Calculated properties

In experiments on USiO4 (I41/amd), the formation enthalpy is -1970 kJ/mol (powder, 298 K, oxide melt solution calorimetry). At the HSE06 level, uranium(IV) silicate in I41/a (remark: doubtful: it includes the strain energy of another functional's geometry) shows a formation energy per atom of -3.19 eV/atom.
At the r2SCAN level, a neutral phosphorus-on-rhodium antisite in LaRhPF in P4/nmm (32-atom cell, from the pure elements) shows a formation energy of 2.70 eV.
At the r2SCAN+SOC level, the (11-20) facet of AuIn2SnBi in P3m1 (6.8 Å film) (remark: doubtful: it includes the strain energy of another functional's geometry) shows a surface energy of 0.51 J/m2.
According to r2SCAN+SOC, the (010) facet of SrCaAuAl in Amm2 (4.4 Å film) has a WF of 2.31 eV.